First-principles data

* ThCr2Si2-type SmCo2Si2(0 0 1) surface, nonmagnetic calculation: r2SCAN electron work function 2.1 eV
* tetragonal Zn2GeTe4(1 0 1) surface (space group I-4, no. 82): r²SCAN+rVV10 (remark: may be polar) γ_surf 0.5 J/m^2
* tetragonal Rh2HfGa (space group I4/mmm, no. 139): r2SCAN density ρ 12.33 g/cm³, decomposition energy ΔEd (compound minus competing phases) -78 meV atom⁻¹, cohesive energy 6.00 eV per atom, DOS at EF 0.24 per eV per atom
* double perovskite Ca2MnWO6: r²SCAN+U maximum local magnetic moment 4.20 μ_B, saturation magnetization 0.00 T, min(E_non-FM) − EFM -7 meV per magnetic atom; vs experiment: ordered moment = 4.91 μB (for Mn, 1.9 K, neutron powder diffraction)
* ThNi4B (space group P6/mmm), (10-10) surface, no spin: r2SCAN γ_surf 2.0 J/m^2
* L12 Ni3Pt, neutral missing Pt atom: r2SCAN change in total supercell magnetisation on introducing a vacancy -1.15 μ_B
* monoclinic Li4MgHg(1 0 0) surface (space group P21/m, no. 11): r2SCAN γ_surf 0.7 J/m^2
* BaCuSeF (space group P4/nmm): r2SCAN ε∞ (r2SCAN) 5.47
* trigonal ZnGeTeO6 (space group P312, no. 149): r²SCANh total magnetic moment per atom 0.0 μB per atom
* cubic ScHf6N8 (space group Fm-3m, no. 225), interstitial S: r2SCAN binding energy Eb of one inserted S atom -3.61 eV, relaxation volume of one S interstitial 11.8 Å3, ΔM_tot of the cell on adding one S atom 0.00 μ_B
* rhombohedral Cr7Tc (space group R-3m, no. 166): r2SCAN ΔEf 0.0 eV per atom
* orthorhombic Ba3AgSn3(0 0 1) surface (space group Imm2, no. 44): the study of adsorption in HSE06+D4 (starting from r²SCAN+rVV10's structures) adsorption energy E_ads of COOH calculated using HSE06 with the D4 dispersion correction -1.58 eV